K2HgO2 [I4/mmm] (-1% biaxial strain in the (110) plane) was studied in CHGNet 0.3.0 (machine-learned potential), where its volume per atom equals 22.5 Å^3/atom. Measurements on unstrained K2HgO2 (I4/mmm) find a volume of 21.47 Å³/atom (diffraction).

Within PET-OMAD-S (machine-learned potential), hexagonal close-packed elemental rubidium is found to have a volume per atom of 86.5 Å^3/atom. Experiment gives Rb (Im-3m) a volume of 88.23 Å³/atom (77 K, diffraction).